{"formula": "CsCl-type CsBr", "sg": "Pm-3m", "case": "at 8 GPa", "xc": "GW (G₀W₀@PBE)", "calculated bandgap energy [eV]": 6.08, "experiment": "CsBr (CsCl type, Pm-3m) at ambient pressure: band gap = 7.3 eV (mostly low-temperature values)"}
{"formula": "rhombohedral LaOF", "sg": "R-3m", "xc": "HSE06@PBE", "calculated bandgap energy [eV]": 6.59}
{"formula": "Li₂MgZnAs₂", "sg": "No. 115", "xc": "PBEsol+D3", "calculated bandgap energy [eV]": 1.17}
{"formula": "CaMg₂Bi₂", "sg": "No. 164", "xc": "WC", "calculated bandgap energy [eV]": 0.53}
{"formula": "AuCu3-type YIn₃", "sg": "No. 221", "case": "pressurized to 6 GPa", "xc": "LDA", "calculated bandgap energy [eV]": 0.00, "experiment": "YIn3 (Pm-3m) at ambient pressure: band gap = 0 eV (a metal, no gap)"}
{"formula": "half-Heusler HfPtGe", "case": "ε_[001] = +0.8%, uniaxial", "xc": "PBE", "calculated bandgap energy [eV]": 1.14}
{"formula": "bulk Janus 2H-MoSSe", "case": "ε_biax = -1% in the (0001) plane", "xc": "HSE06@PBE", "calculated bandgap energy [eV]": 1.27, "experiment": "MoSSe (Janus 1H monolayer, P3m1): optical gap = 1.75 eV (monolayer, 77 K, photoluminescence)"}
{"formula": "hexagonal CsCdBr₃", "xc": "r²SCAN+rVV10", "calculated bandgap energy [eV]": 3.54, "experiment": "optical gap = 4.1 eV (experimental value quoted from earlier work)"}